{"compound": "Ge2Si", "space_group": "P3m1", "system": "neutral Si vacancy (site 1 of 2), 24-atom cell", "method": "GFN1-xTB (tight binding)", "calculated largest gap near EF [eV]": 0.236, "calculated energy of the lowest unoccupied state relative to the highest occupied state [eV]": 0.000}
{"compound": "Zn2SnSiN4", "space_group": "Pc", "method": "revTPSS", "conduction-band effective mass [m_0]": 0.18}
{"compound": "MoSe2", "space_group": "P21/m", "method": "SevenNet-0+D3(BJ) (machine-learned potential)", "remark": "doubtful", "atomic volume [Å3/atom]": 20}
{"compound": "Sr2TiNbO6", "space_group": "P4/mmm", "system": "V_O× defect (next to 1 Nb and 1 Ti), 30-site supercell", "method": "r²SCAN+D3(BJ)-ATM", "N(E) within ~0.4 eV of EF [states/eV per atom]": 0.270}
{"compound": "Pd3PtSe8", "space_group": "R-3", "method": "PBEsol", "atomic volume [Å3/atom]": 19}
{"compound": "ZnWO4", "space_group": "C2/c", "system": "sheet, 1 layer", "method": "CHGNet 0.3.0+D3(BJ) (machine-learned potential)", "cleaving energy [J m⁻²]": 0.4}
{"compound": "MnNi2Si", "system": "(110) slab, t ≈ 8 Å, outermost Mn atoms replaced with Fe", "method": "PBE", "total magnetic moment per atom [μB per atom]": 1.0}
{"compound": "TiNbAl6", "space_group": "C2/m", "method": "PBEsol", "N(E) within ~0.4 eV of EF [states/eV per atom]": 0.320}
{"compound": "TiIrSi2", "space_group": "P21/m", "system": "(001)-oriented surface, film thickness 12.0 Å", "method": "WC", "N(E) within ~0.2 eV of EF [states/eV per atom]": 0.560}
{"compound": "WMoSSe3", "space_group": "P3m1", "system": "Nb_Mo defect, 1/4 substitution", "method": "vdW-DF-C09", "remark": "doubtful: it includes the strain energy of another functional's geometry", "substitution energy [eV]": -0.8}
{"compound": "AlBN2", "space_group": "P3m1", "system": "V_Al× defect, -1% biaxial strain in the (0001) plane, 36-atom supercell", "method": "r²SCAN", "cell spin magnetic moment [Bohr magnetons]": 3, "maximum site-projected spin moment [Bohr magnetons]": 0.559}
{"compound": "Ti2HfCN2", "space_group": "Imm2", "system": "Sn substituting for Ti (site 1 of 2), 1 in 10", "method": "PBEsol", "substitution energy [eV]": 6.0}
{"compound": "AlBNP", "space_group": "P3m1", "system": "(11-20)-oriented surface, film thickness 11.1 Å", "method": "PET-OMat-S (machine-learned potential)", "specific surface energy [J m⁻²]": 1.2}
{"compound": "alpha-SnS", "space_group": "Pnma", "method": "PBE", "formation energy [eV atom⁻¹]": -0.5, "experiment": "formation enthalpy -100 kJ/mol (298 K)"}
{"compound": "CoNi2S4", "space_group": "Fddd", "system": "Al_Co defect, 1/4 substitution", "method": "PBEsol", "substitution energy [eV]": -0.2}
{"compound": "InAlN2", "space_group": "Pmn21", "system": "(100) surface, 4.9 Å film", "method": "HSE06@PBE", "VBM depth below vacuum [eV]": 6.0}
{"compound": "SrPbF4", "space_group": "R-3m", "system": "(11-20)-oriented surface, film thickness 8.3 Å", "method": "PBEsol", "specific surface energy [J m⁻²]": 0.4}
{"compound": "1T-PtSSe", "system": "2D slab, 2L", "method": "PBE+D3(BJ)", "remark": "doubtful", "VBM depth below vacuum [eV]": 5.7}
{"compound": "rock-salt ZrC", "space_group": "Fm-3m", "system": "neutral Zr interstitial, 54-atom cell", "method": "PBEsol", "N(E) within ~0.4 eV of EF [states/eV per atom]": 0.209}
{"compound": "PtSi", "system": "(010) slab, t ≈ 7 Å, outermost Pt atoms replaced with Co", "method": "PBE", "work function Φ [eV]": 4.7}
{"compound": "ZrScBC2", "space_group": "Cmcm", "method": "PBEsol", "atomic volume [Å3/atom]": 12}
{"compound": "tetradymite-type Sb2SeTe2", "system": "P_Te defect, +2% equibiaxial strain parallel to (0001), P doping level 12.5%", "method": "PBE+D3(BJ)", "unit-cell parameter a [angstrom]": 4.272, "c [angstrom]": 27.98, "⟨dNN⟩ (dopant site, 3-fold coordination) [angstrom]": 2.673, "ΔV/V (per-atom volumes) [%]": -2.387}
{"compound": "Pt2Ge", "space_group": "P31m", "system": "neutral Ge vacancy (site 1 of 2), 27-atom cell, Ge-rich", "method": "PET-OMat-S (machine-learned potential)", "E_form [eV]": 2.0}
{"compound": "Ti2NbCN2", "space_group": "P-3m1", "system": "(10-10)-oriented surface, film thickness 5.3 Å", "method": "PET-MAD-S 1.6 (machine-learned potential)", "specific surface energy [J m⁻²]": 2.9}
{"compound": "Pb4SSeTe2", "space_group": "R3m", "method": "LDA", "unit-cell parameter a [angstrom]": 4.362, "c [angstrom]": 42.66}
{"compound": "W", "system": "(110) film, about 11 Å thick, with Nb for the outermost W", "method": "PBE", "mean distance to the closest neighbouring atom [angstrom]": 2.753, "geometric thickness (center to center of the outermost atoms) [angstrom]": 9.040, "substituent–host NN distance in the slab [angstrom]": 2.781}
{"compound": "FePd2Co3Ni3", "space_group": "P31m", "method": "PBEsol", "atomic volume [Å3/atom]": 12}
{"compound": "Ni3Cu3Sb2", "space_group": "P-4m2", "method": "PBE", "N(E) within ~0.4 eV of EF [states/eV per atom]": 0.535}
{"compound": "chalcopyrite AgInSe2", "method": "LDA", "atomic volume [Å3/atom]": 27, "experiment": "volume 27.00 Å³/atom (diffraction)"}
{"compound": "BaSrNF", "space_group": "R3m", "system": "(11-20) surface, 5.8 Å film", "method": "PBE", "calculated direct gap Eg,dir [eV]": 0.297}
{"compound": "TiSi", "system": "(100) slab, slab thickness of about 7 Å", "method": "PBEsol", "work function Φ [eV]": 4.0}
{"compound": "Ba3BAsO3", "space_group": "P63/mmc", "system": "Cu_i× defect, 32-site supercell", "method": "r²SCAN", "calculated energy of the lowest unoccupied state relative to the highest occupied state [eV]": 0.000}